Simulation summary

With PET-OMAD-S (machine-learned potential), we obtain for rhombohedral Au2PdSn [R3m] a V/N of 19.5 Å^3/atom. With TM, we obtain for tetragonal KGaSnS4 [I-4] a V/N of 26.8 Å^3/atom. With LDA, we obtain for tetragonal YHfInAl [P4mm] a V/N of 20.8 Å^3/atom. Calculations on Li2SnBr6 [R-3] (at 4 GPa) with HSE06+D3 yield a V/N of 23.0 Å^3/atom. With r²SCAN, we obtain for hexagonal SiSn [P-6m2] ((0001)-plane biaxial strain: -2%) a V/N of 26.2 Å^3/atom. With MACE-MPA-0 (machine-learned potential), we obtain for NiGaGe [P4/nmm] a V/N of 14.9 Å^3/atom. Calculations on orthorhombic SeO2 [Pmc21] (uniaxially strained by +1% along [010]) with rVV10 (remark: doubtful: it relaxed to a cell whose proportions differ from the given one's by over 8%) yield a V/N of 14.7 Å^3/atom. Measurements on unstrained SeO2 (P42/mbc) find a volume of 14.75 Å³/atom (286 K, diffraction). With SevenNet-0 (machine-learned potential), we obtain for rhombohedral Cd3ZnSeTe3 [R3m] ((10-10)-plane biaxial strain: -1.5%) a V/N of 32.5 Å^3/atom.